DFT results

| Formula | Symmetry | Case | Method | Calculated electronic band gap [eV] | measured |
|---|---|---|---|---|---|
| Ge1 Hf1 O4 | P21/m, monoclinic | - | HSE06@PBE | 5.8 | - |
| Hf1 S8 Ti1 Zr2 | Amm2, orthorhombic | - | PBE+D3(BJ) | 0.8 | - |
| La3 O6 Y1 | P3m1, trigonal | (11-20) face, slab thickness = 3.8 Å | r2SCANh | 3.9 | - |
| Bi1 Br6 Sb1 | R3, rhombohedral | nanosheet, 3-layer-thick film | PBE0@PBE | 3.8 | - |
| alpha-quartz GeO2 | P3121 | (0001) surface, 7.6 Å film | HSE06@PBE | 4.5 | bulk GeO2 (hexagonal, quartz type, P3121): band gap 6.6 eV |
| monoclinic AlGaO3 | - | (100) face, slab thickness = 5.9 Å | HSE06@PBE | 4.7 | AlGaO3 (alloy, R-3c): band gap 6.45 eV (film, XPS energy-loss onset) |
| Ga2 S1 Se1 | P-3m1, trigonal | nanosheet, 2-layer-thick film | PBEsol+D3(BJ) | 1.8 | - |
| Al1 N4 Sc3 | R-3m, rhombohedral | - | HSE03 | 1.0 | - |
| Hf3 N4 Nb1 | C2/m, monoclinic | (100) face, slab thickness = 5.2 Å | PBE | 0.0 | - |
| Cd4 Hg1 S5 | I-4m2, tetragonal | (100) face, slab thickness = 6.3 Å | PBE | 1.4 | - |
| S5 Se2 Sn4 Te1 | Cm, monoclinic | - | r2SCAN | 0.3 | - |
| Ca2 Mn1 O8 Ti2 | C2/m, monoclinic | (110) face, slab thickness = 5.2 Å | PBEsol | 1.6 | - |